DFT results

Q: What does DFT (PBE) give for L12 La3In?
A: The average volume per atom is 32.7 Å^3/atom.
Experiment gives La3In (Pm-3m) a volume of 32.88 Å³/atom (diffraction).